Simulation summary

Cd2HgZn3S6 in Pm, Cl substituting for S (site 4 of 6), 8.33% Cl by DFT (r2SCAN) -> cell parameter a 6.889 Å, b 3.977 Å, c-axis lattice parameter 10.03 Å, mean dopant-site bond length (CN = 4) 2.688 Å, per-atom volume change ΔV/V0 2.081 %
hexagonal Sc2SnN in P63/mmc, No. 194 by SevenNet-0 (machine-learned potential) -> enthalpy of formation -1.32 eV per atom
monoclinic BaSrMgGa2As4 in Cm, No. 8 by DFT (r2SCAN) -> ΔH_mix relative to Sr2MgGa2As4 (C2/m) and Ba2MgGa2As4 (C2/m) 4.025 meV/atom
trigonal Ge3Si2C in P3m1, No. 156 by DFT (LDA) -> electronic DOS in a window of about ±0.4 eV centered on the Fermi energy 0.123 states/eV per atom
orthorhombic AuSn4Sb3 in Pmn21, No. 31 by r²SCAN+SOC -> electronic DOS in a window of about ±0.4 eV centered on the Fermi energy 0.166 states/eV per atom
AlN in Fm-3m, Mn substituting for Al, 1 in 16 by DFT (r2SCAN) -> cell parameter a 4.053 Å, mean dopant-site bond length (CN = 6) 2.071 Å, per-atom volume change ΔV/V0 1.128 %
delafossite LaCuO2 in R-3m, S substituting for O, 1 in 16 by DFT (r2SCAN) -> cell parameter a 3.881 Å, c-axis lattice parameter 17.15 Å, mean separation between the doped site and its nearest neighbour (NN) 1.997 Å, per-atom volume change ΔV/V0 3.067 %
monoclinic Cu2ZnGeSe4 in C2, No. 5 by DFT-PBEsol -> cell parameter a 7.880 Å, b 11.06 Å, c-axis lattice parameter 5.573 Å, density 5.618 g/cm3, ⟨dNN⟩ 2.389 Å, average distance between Ge and its 4 nearest neighbours 2.422 Å; vs experiment: Cu2ZnGeSe4 (stannite, I-42m): density = 5.52 g/cm³ (X-ray)
orthorhombic Hf2N in Pnnm, No. 58, (001) face, 8.0 Å thick film by DFT (r2SCAN) -> electronic DOS in a window of about ±0.2 eV centered on the Fermi energy 0.697 states/eV per atom
MnP-type IrSi in Pnma, (010) surface, 6.5 Å film by DFT (LDA) (remark: doubtful: it includes the strain energy of another functional's geometry) -> specific surface energy 2.38 J m-2
trigonal Pt2In3 in P-3m1, No. 164, Fe dopant on an In site (6-fold site), 5.56% Fe doping by hybrid DFT (HSE06) -> electronic DOS in a window of about ±0.4 eV centered on the Fermi energy 0.228 states/eV per atom, spin polarisation in the vicinity of the Fermi level -12.15 %, net μ_spin per cell 3.731 μB, maximum site-projected spin moment 3.582 μB
Ta2NbW6Al3 in Immm by DFT-PBEsol (remark: doubtful: the cell and its end members may not have kept one structure) -> ΔH_mix relative to TaW2Al (Fm-3m) and NbW2Al (Fm-3m) -1.100 meV/atom
Ti4RuPd in P4/mmm, (110) surface, 8.6 Å film by vdW-DF -> E_vac − EF 3.73 eV
orthorhombic Zr3CoSi2 in Pnma, No. 62, (100) face, 10.5 Å thick film by GAM -> electronic DOS in a window of about ±0.2 eV centered on the Fermi energy 0.713 states/eV per atom
monoclinic HfMnO4 in P2/c, No. 13 by CHGNet 0.3.0 (machine-learned potential) (remark: not the ground state) -> lowest Γ-point phonon frequency excluding acoustic modes (imaginary reported as negative) 93.07 cm-1
trigonal K2NaRhH6 in P-3m1, No. 164, neutral K monovacancy, 30-atom supercell, referenced to the pure elements by MS-PBEl (remark: doubtful: it includes the strain energy of another functional's geometry) -> E_form 3.44 eV
hexagonal Sc3NiAl3Si2 in P-62m, No. 189, (10-10) face, 11.3 Å thick film by DFT (LDA) -> electronic DOS in a window of about ±0.2 eV centered on the Fermi energy 0.370 states/eV per atom
SnZnO2 in P-1, (001) surface, 13.3 Å film by DFT (LDA) -> calculated Eg (direct) 1.517 eV
orthorhombic Ba2In2O5, S dopant on an O site (site 2 of 3), 1 of 20 replaced by hybrid DFT (HSE06) -> calculated widest DOS gap near the Fermi level EF 2.115 eV, calculated energy gap between occupied and unoccupied states 2.115 eV; vs experiment: Ba2In2O5 (Ima2): optical gap = 2.94 eV (at an unstated temperature, by diffuse reflectance spectroscopy, on a polycrystal)
cubic V2MoMn in Fm-3m, No. 225 by HISS -> electronic DOS in a window of about ±0.4 eV centered on the Fermi energy 0.528 states/eV per atom
tetragonal ScZr4N4 in I4/m, No. 87, (001) face, 4.5 Å thick film by DFT-PBEsol -> electronic DOS in a window of about ±0.2 eV centered on the Fermi energy 0.391 states/eV per atom
monoclinic Ba3Cu2Si4 in C2/m, No. 12 by r²SCAN+rVV10 -> electronic DOS in a window of about ±0.4 eV centered on the Fermi energy 0.511 states/eV per atom
monoclinic TaPt2S2Se4 in Cm, No. 8, freestanding sheet, 2 monolayers by HSE06+D3(BJ) -> calculated Eg 0.00 eV
Pb5Sn3S4Se4 in Pmm2, Ga substituting for Sn (site 3 of 3), 1 in 6 by r²SCAN+rVV10+SOC (remark: doubtful: it includes the strain energy of another functional's geometry) -> energy of substitution 0.47 eV